How well do first-principles methods describe Cs2HgO2 (I4/mmm)?

Lattice constant a: calculated: PBE 4.542 Å; PBEsol 4.388 Å; r2SCAN 4.426 Å | experiment: 4.35 Å (diffraction)
Volume: calculated: PET-MAD-S 1.6 (machine-learned potential) 28.46 Å³/atom; PET-OMAD-S (machine-learned potential) 27.42 Å³/atom; r²SCAN+rVV10 27.41 Å³/atom; r2SCAN 28.41 Å³/atom; PET-MAD-S 1.6+D3(BJ) (machine-learned potential) 27.86 Å³/atom; MACE-MPA-0 (machine-learned potential) 29.38 Å³/atom; PBEsol 27.47 Å³/atom; CHGNet 0.3.0+D3(BJ) (machine-learned potential) 28.08 Å³/atom; PBE 30.04 Å³/atom; PBE+D3 29.47 Å³/atom; PET-OMat-S (machine-learned potential) 30.32 Å³/atom; HSE06 29.01 Å³/atom; LDA 26.34 Å³/atom | experiment: 27.46 Å³/atom (diffraction)
Lattice constant c: calculated: PBEsol 14.42 Å; PBE 14.62 Å; r2SCAN 14.6 Å | experiment: 14.51 Å (diffraction)